{"formula": "Ge3Si", "sg": "P-6m2", "xc": "DFT (LDA)", "remark": "without LO-TO splitting", "highest optical phonon frequency at Γ [1/cm]": 464}
{"formula": "dhcp Pd", "xc": "PET-OMAD-S (machine-learned potential)", "remark": "without LO-TO splitting", "highest optical phonon frequency at Γ [1/cm]": 229}
{"formula": "OII-HfO2", "measured": "HfO2 (P21/c): highest zone-centre phonon = 773 cm⁻¹ (Raman scattering)", "xc": "DFT-PBE", "remark": "without LO-TO splitting", "highest optical phonon frequency at Γ [1/cm]": 681}
{"formula": "NbMo7", "sg": "Im-3m", "xc": "MACE-MPA-0 (machine-learned potential)", "remark": "without LO-TO splitting", "highest optical phonon frequency at Γ [1/cm]": 252}
{"formula": "MnAgAl4", "sg": "I4/mmm", "xc": "SevenNet-0 (machine-learned potential)", "remark": "without LO-TO splitting", "highest optical phonon frequency at Γ [1/cm]": 380}
{"formula": "CdAl2HfO6", "sg": "P-3m1", "case": "under biaxial strain of +3% in the (0001) plane, other dimensions fixed", "xc": "DFT-PBE", "remark": "without LO-TO splitting", "highest optical phonon frequency at Γ [1/cm]": 873}
{"formula": "Hf2N2S", "sg": "P-3m1", "xc": "PET-OMat-S+D3(BJ) (machine-learned potential)", "remark": "without LO-TO splitting", "highest optical phonon frequency at Γ [1/cm]": 625}
{"formula": "Al2TeSe", "sg": "R3m", "xc": "PBE+D3(BJ)", "remark": "without LO-TO splitting", "highest optical phonon frequency at Γ [1/cm]": 447}
{"formula": "CePd2P2", "sg": "I4/mmm", "xc": "PET-OMat-S (machine-learned potential)", "remark": "without LO-TO splitting", "highest optical phonon frequency at Γ [1/cm]": 400}
{"formula": "CdMgTe2", "sg": "P3m1", "xc": "DFT (LDA)", "remark": "without LO-TO splitting", "highest optical phonon frequency at Γ [1/cm]": 260}
{"formula": "In6N5P", "sg": "P3m1", "xc": "PET-OMAD-S (machine-learned potential)", "remark": "without LO-TO splitting", "highest optical phonon frequency at Γ [1/cm]": 557}
{"formula": "TiMoN2", "sg": "P6_3/mmc", "case": "under an applied pressure of 12 GPa", "xc": "SevenNet-l3i5 (machine-learned potential)", "remark": "without LO-TO splitting", "highest optical phonon frequency at Γ [1/cm]": 629}
{"formula": "Co2PtIrSi4", "sg": "Pm", "xc": "PET-OMat-S (machine-learned potential)", "remark": "without LO-TO splitting", "highest optical phonon frequency at Γ [1/cm]": 422}
{"formula": "Ti2MoPt", "sg": "Fm-3m", "xc": "PET-OMAD-S (machine-learned potential)", "remark": "without LO-TO splitting", "highest optical phonon frequency at Γ [1/cm]": 250}
{"formula": "γ-CuI", "sg": "F-43m", "case": "-1.5% biaxial strain in the (111) plane", "measured": "unstrained CuI (F-43m): highest zone-centre phonon = 133 cm⁻¹ (single crystal, 80 K, Raman)", "xc": "DFT-PBEsol", "remark": "without LO-TO splitting", "highest optical phonon frequency at Γ [1/cm]": 152}
{"formula": "InAsAl2N4", "sg": "P-42m", "xc": "SevenNet-0 (machine-learned potential)", "remark": "without LO-TO splitting", "highest optical phonon frequency at Γ [1/cm]": 630}
{"formula": "tetragonal ZrO2", "measured": "highest zone-centre phonon = 648 cm⁻¹ (tetragonal, powder, Raman spectroscopy)", "xc": "DFT-PBEsol", "remark": "without LO-TO splitting", "highest optical phonon frequency at Γ [1/cm]": 641}
{"formula": "Al4SbAs3", "sg": "P-43m", "xc": "DFT-PBEsol", "remark": "without LO-TO splitting", "highest optical phonon frequency at Γ [1/cm]": 382}
{"formula": "CdHgTe2", "sg": "Pmn21", "xc": "DFT-PBE", "remark": "without LO-TO splitting", "highest optical phonon frequency at Γ [1/cm]": 138}
{"formula": "Al2BN3", "case": "2D slab, isotropic in-plane strain of +2%", "xc": "PBE+D3", "remark": "without LO-TO splitting", "highest optical phonon frequency at Γ [1/cm]": 1029}
{"formula": "ZnPbO2", "case": "2D slab", "xc": "DFT-PBE", "remark": "without LO-TO splitting", "highest optical phonon frequency at Γ [1/cm]": 485}
{"formula": "Ca2ZrTiO6", "sg": "I4/m", "xc": "DFT-PBE", "remark": "without LO-TO splitting", "highest optical phonon frequency at Γ [1/cm]": 799}
{"formula": "ZnNiPCl", "sg": "I-4m2", "xc": "MACE-MPA-0 (machine-learned potential)", "remark": "without LO-TO splitting", "highest optical phonon frequency at Γ [1/cm]": 351}
{"formula": "Li2AuGa", "sg": "F-43m", "case": "under an applied pressure of 10 GPa", "xc": "DFT-r2SCAN", "remark": "without LO-TO splitting", "highest optical phonon frequency at Γ [1/cm]": 453}
{"formula": "rutile GeO2", "sg": "P4_2/mnm", "case": "uniaxial [001] strain of +2%", "measured": "unstrained GeO2 (rutile, P42/mnm): highest zone-centre phonon = 870 cm⁻¹ (B2g Raman)", "xc": "DFT-PBEsol", "remark": "without LO-TO splitting", "highest optical phonon frequency at Γ [1/cm]": 814}
{"formula": "In2GaP2Bi", "sg": "P3m1", "xc": "DFT (LDA)", "remark": "without LO-TO splitting", "highest optical phonon frequency at Γ [1/cm]": 346}
{"formula": "CdZnTe2", "sg": "P3m1", "xc": "DFT-PBE", "remark": "without LO-TO splitting", "highest optical phonon frequency at Γ [1/cm]": 164}
{"formula": "Ce4AuCdCu2", "sg": "Pmmm", "xc": "PET-OMat-S (machine-learned potential)", "remark": "without LO-TO splitting", "highest optical phonon frequency at Γ [1/cm]": 172}
{"formula": "TiNiSi2", "sg": "P4/mmm", "xc": "PET-OMat-S (machine-learned potential)", "remark": "without LO-TO splitting", "highest optical phonon frequency at Γ [1/cm]": 392}
{"formula": "Sb2AlP3", "sg": "P-3m1", "xc": "PET-OMat-S (machine-learned potential)", "remark": "without LO-TO splitting", "highest optical phonon frequency at Γ [1/cm]": 270}
{"formula": "rock-salt HfC", "sg": "Fm-3m", "case": "-1.6% biaxial strain in the (001) plane", "xc": "DFT-PBE", "remark": "without LO-TO splitting", "highest optical phonon frequency at Γ [1/cm]": 473}
{"formula": "K2ClF", "sg": "P4/mmm", "xc": "PET-MAD-S 1.6 (machine-learned potential)", "remark": "without LO-TO splitting", "highest optical phonon frequency at Γ [1/cm]": 230}